When C14H10 (P21) at ambient pressure is measured, the volume is 10.09 Å³/atom (diffraction). At the HSE06+D3(BJ) level, C14H10 [P21] (at 1.5 GPa) shows a cell volume per atom of 8.6 A^3/atom.
According to HSE06+D3, C₇H₅FO₂ [P2₁, #4] has a cell volume per atom of 9.8 A^3/atom.